formula, space group, functional, result, measured
V4WIn3, P4/mmm, PBEsol, DOS near E_F (about ±0.2 eV) 1.180 states/eV per atom; spin polarisation near the Fermi level 12.17 %; maximum site-projected spin moment 0.421 μ_B, -
TiCrIr₆, P-6m2, WC, DOS near E_F (about ±0.2 eV) 0.527 states/eV per atom, -
HfFe₄Zr, F-43m, optB88-vdW, DOS near E_F (about ±0.2 eV) 0.733 states/eV per atom; spin polarisation near the Fermi level -6.12 %; maximum site-projected spin moment 1.850 μ_B, -
FeNi, Pm-3m, PBEsol, DOS near E_F (about ±0.2 eV) 1.595 states/eV per atom; average v_F 2.633 10⁵ m/s; spin polarisation near the Fermi level -79.02 %; maximum site-projected spin moment 2.725 μ_B, "FeNi (alloy, Fm-3m): ordered moment = 2.6 μB (for Fe, neutron diffuse scattering)"